When RaCa₂O₃ (P3̄m1) is calculated with HSE06, the calculated E_gap is 3.67 eV. We ran r2SCAN+U+rVV10 on Li₇W₅O₁₆ (P1) and found that its density is 6.87 g/cm^3 and its energy relative to competing phases is 93 meV/atom. We ran r²SCAN on RuSi₄P₄ (P1) and found that its calculated E_gap is 1.66 eV. Experimentally, it has a band gap of 1.9 eV (powder, diffuse reflectance). When RbNdTe4 (P4/nbm) is calculated with HSE06 (remark: 4f levels left out), the calculated E_gap is 0.81 eV. We ran r2SCAN+rVV10 on La₅C₂I₉ (P1̄) and found that its atomic volume is 35.6 Å^3/atom. When Mo₂Si (Fddd) is calculated with r²SCAN, the net magnetization is 0.00 μ_B/atom. We ran r²SCAN on La₂TeS₂ (P3̄m1) and found that its E_form is -2.35 eV/atom. We ran HSE06 on MgCd₃S₄ (Pmn2₁) and found that its net magnetization is 0.00 μ_B/atom. We ran HSE06 on Au₃AsSe₄ (Pmn2₁) and found that its calculated E_gap is 0.26 eV. When the (001) surface of SrCaZn (Pnma) is calculated with r²SCAN, the γ_surf is 0.54 J/m². We ran r²SCAN on PbZrO₄ (P2/c) (temperature: 300, grain: 20) and found that its lattice thermal conductivity along [001] at 300 K obtained by solving the BTE with r2SCAN force constants is 10.24 W m⁻¹ K⁻¹. We ran r²SCAN on Ag2GeTeS2 (Cc) and found that its shear elastic modulus is 13 GPa and its Young's modulus E is 37 GPa. We ran r2SCAN, with independent particles on Dy (P6₃/mmc) and found that its extinction coefficient κ of the film at a wavelength of 365 nm is 2.83 and its thin-film refractive index (n) at λ = 365 nm is 1.74. We ran r²SCAN on Zr₆BN₄ (C2/m) and found that its E_form is -1.62 eV/atom. We ran HSE06 on NaCaSiO₃(OH) (P2₁) and found that its a-axis lattice thermal conductivity at 300 K (BTE, HSE06) is 2.53 W m⁻¹ K⁻¹, its lattice contribution to the thermal conductivity along b at 300 K (Boltzmann transport, HSE06 hybrid functional) is 3.81 W m⁻¹ K⁻¹, its κ_L along c at 300 K (HSE06, phonon BTE) is 2.85 W m⁻¹ K⁻¹, its Λ_50 at 300 K (phonon BTE, HSE06) is 19.5 nm, its κ_L,avg (300 K, isotopically pure, BTE, HSE06) is 3.07 W m⁻¹ K⁻¹ and its relative contribution of four-phonon processes to the scattering of heat-carrying modes at 300 K, from the Boltzmann transport equation with HSE06 is 19.6 %. When β-Mg₂P₂O₇ (C2/m) is calculated with HSE06, the calculated smallest valence-to-conduction band separation at the same k-point is 7.80 eV.